{"formula": "phi-AgIn2", "sg": "I4/mcm", "xc": "PBEsol", "volume per atom [Å³ per atom]": 21.8, "experimental value": "volume 22.17 Å³/atom (diffraction)"}
{"formula": "AlInN₂", "sg": "#160", "case": "(101̄0) biaxial strain, ε = -1.5%", "xc": "evGW0@r2SCAN", "calculated band gap [eV]": 2.12, "experimental value": "Al0.5In0.5N (alloy, wurtzite, P63mc): optical gap 2.56 eV (film, sputtered on sapphire, degenerate n-type 10^20-10^21 cm-3, Burstein-Moss shifted)"}
{"formula": "Be₂SrBa₃As₄", "sg": "#8", "xc": "r²SCAN", "mean bond length at the Sr site for 8-fold coordination [Å]": 3.307, "mean bond length at the Ba site for 8-fold coordination [Å]": 3.365}
{"formula": "Ga₆P₂As₃Sb", "sg": "#25", "xc": "LDA", "remark": "doubtful: the gap is so narrow that the bands may be crossed or inverted", "calculated band gap [eV]": 0.09}
{"formula": "Rh₂LaCa", "sg": "#225", "xc": "WC", "D(E) averaged from about 0.2 eV below to about 0.2 eV above EF [states/eV per atom]": 0.510, "average electron speed at the Fermi level [10⁵ m/s]": 5.363}
{"formula": "NbGaSr₂O₆", "sg": "#87", "xc": "PBEsol", "lowest ω_opt(Γ) (< 0 if imaginary) [cm^-1]": 16.58, "mean high-frequency relative permittivity": 4.818, "long-wavelength refractive index n∞ averaged over polarisation directions": 2.195, "refractive index difference ne − no": 0.013}
{"formula": "IrAgNiCo", "sg": "#25", "case": "+0.5% [010] uniaxial strain", "xc": "r²SCAN", "magnetization M [μ_B/atom]": 0.92}
{"formula": "Mg₂SO", "sg": "#65", "xc": "r²SCAN", "density [g/cm^3]": 2.315, "mean NN distance [Å]": 2.093, "unit-cell parameter a [Å]": 8.185, "b [Å]": 9.437, "cell parameter along the c axis [Å]": 3.591, "mean bond length at the S site for 4-fold coordination [Å]": 2.421}